| Compound | Symmetry | System | Theory | Remark | Result | expt. |
|---|---|---|---|---|---|---|
| MgFeO2 | Pmmm | -0.5% (001) biaxial strain | PBE | - | cell parameter a 2.957 angstrom; cell parameter along the b axis 3.080 angstrom; cell parameter along the c axis 4.305 angstrom; calculated density 4.751 g/cm3; average nearest-neighbor distance 2.134 angstrom; shortest center-to-vertex distance in the O coordination polyhedron 2.132 angstrom | - |
| KBa4Bi3O | I4/mcm | - | r²SCAN+D3(BJ)-ATM | - | incompressibility 27 GPa | - |
| La2Mn2O3Se2 | I4/mmm | -2% [100] uniaxial strain | MACE-MPA-0 (machine-learned potential) | - | strain energy per atom 2.806 meV atom⁻¹; uniaxial stress σ (positive in tension) -2.455 GPa | - |
| Sc3Ga2AlN6 | Cm | - | PBE | - | conduction-band effective mass 0.31 m₀ | - |
| cubic AlP | - | -1.6% (001) biaxial strain | GFN1-xTB (tight binding) | without LO-TO splitting | highest-frequency Γ mode without LO–TO splitting 380 cm⁻¹ | unstrained AlP (F-43m): zone-centre TO phonon 54.6 meV, or 440 cm⁻¹ (300 K) |
| Fe3Co3Pd2Ni4 | Cm | - | SevenNet-l3i5 (machine-learned potential) | - | incompressibility 180 GPa | - |
| Mn3WO6 | R3 | - | MACE-MPA-0 (machine-learned potential) | - | average volume per atom 12.5 Å³/atom | Mn3WO6 (R-3): volume 11.96 Å³/atom (diffraction) |
| GaBAl4N6 | Cm | - | PET-MAD-S 1.6 (machine-learned potential) | - | formation energy from the elements -1.26 eV per atom | - |